Computed values

zinc aluminum selenide [P4̄2m] / DFT-PBEsol (remark: without LO-TO splitting) / highest zone-center phonon frequency: 403 cm⁻¹
WZr2S3Se3 [P3m1] / r2SCAN+rVV10 / volume: 22.4 Å³ per atom
PtW₂ [I4/mcm], lattice parameters set to W₂Co values / MACE-MPA-0 (machine-learned potential) / lowest optical phonon at the zone centre (negative if imaginary): 57.63 cm⁻¹
Ga₂In₂BN₅ [I4̄m2] / LAK / hole mass (harmonic mean over directions): 0.369 m_e
SrCa2Zn [P4/mmm] / HSE12s (remark: without LO-TO splitting) / highest zone-center phonon frequency: 145 cm⁻¹
ordered ZrIn₀.₅Ga₀.₅ [P4/mmm] / DFT-r2SCAN / calculated band gap: 0.00 eV
InZnCaBa [F4̄3m] / DFT-PBEsol / elastic constant C44: 23.16 GPa / Drude plasma energy (mean over directions): 4.320 eV / resistivity times mean free path, ρλ (mean over directions): 13.67 10⁻¹⁶ Ω m² / Poisson's ratio (Hill average): 0.272 / longitudinal speed of sound in a polycrystal: 3.278 km/s / transverse speed of sound in a polycrystal: 1.833 km/s
LiNbO3-type magnesium titanate [R3c] / DFT-PBEsol / static dielectric constant: 23.6 [experiment: MgTiO3 (R-3): static permittivity 17.3 (ceramic, microwave, near 10 GHz; sintered at 1350 C from mechanically activated powder)]
As₃P [P1̄] / DFT (LDA) (remark: doubtful: it includes the strain energy of another functional's geometry) / formation energy: 0.09 eV per atom
Hg₂Zn₂SSe₂Te [Pmm2] / r2SCAN+D3(BJ)-ATM (remark: doubtful) / hole mass (harmonic mean over directions): 0.108 m_e
LaNiCuSi2 [I-4m2] / DFT-r2SCAN / volume: 16.6 Å³ per atom
Ba3CaTa2O9 [P-3m1] / DFT-r2SCAN / volume: 14.7 Å³ per atom
Sn₂ZnMgAs₄ [I4̄] / DFT-HSE06 / calculated band gap: 0.94 eV
Bi₂SSeTe [P2₁/m] / DFT (LDA) (remark: doubtful: the gap is so narrow that the bands may be inverted) / mean electron effective mass: 0.13 electron masses
KTaO3 [Pm-3m], +1.2% shear strain between [001] and [110] / PET-OMat-S (machine-learned potential) (remark: without LO-TO splitting) / highest zone-center phonon frequency: 513 cm⁻¹ [experiment: unstrained KTaO3 (Pm-3m): highest zone-centre phonon 543 cm⁻¹ (powder, 300 K, infrared reflectivity)]
RhCuMo₂ [I4/mmm] / DFT-PBEsol / resistivity times mean free path, ρλ (mean over directions): 6.692 10⁻¹⁶ Ω m² / resistivity times mean free path, ρλ (in the basal plane): 6.086 10⁻¹⁶ Ω m² / resistivity times mean free path, ρλ (along c): 8.355 10⁻¹⁶ Ω m² / Poisson's ratio (Hill average): 0.378
Ni₅Ta [Cmmm] / MACE-MPA-0 (machine-learned potential) / bulk modulus: 212 GPa
TaZn₂N₃ [Cmc2₁] / r2SCAN50 / volume: 12.4 Å³ per atom
Al₂Os₂LuB [P4/mmm] / DFT-r2SCAN / elastic constant C33: 289.6 GPa / elastic constant C44: 61.79 GPa / Poisson's ratio (Hill average): 0.261 / longitudinal speed of sound in a polycrystal: 5.290 km/s / transverse speed of sound in a polycrystal: 3.008 km/s / elastic Debye temperature: 398.2 K
AuPt₄Ba [P6̄m2] / RPA@r2SCAN / energy of mixing from BaPt5 and BaAu5 in the P6/mmm structure: -16.82 meV/atom
NiCo₅Nb₂ [Cmmm] / DFT-PBEsol / bulk modulus: 233 GPa
SrBa₂O₃ [P3̄m1] / DFT-PBEsol / hole mass (harmonic mean over directions): 1.485 m_e / shear modulus (Hill average): 42.63 GPa / Young's modulus (Hill average): 109.0 GPa / elastic constant C11: 134.6 GPa / elastic constant C12: 52.38 GPa
ZnHg₂Cd₂S₅ [R3m] / DFT-HSE06 / lattice constant a: 4.103 Å / lattice constant c: 50.52 Å / density: 5.761 g/cm³ / mean distance to the nearest neighbour: 2.491 Å / shortest distance from S to its first shell of neighbours: 2.342 Å / longest distance from S to its first shell of neighbours: 2.549 Å
Ti₂SnSe₆ [C2/m] / DFT (LDA) / formation energy: -0.87 eV per atom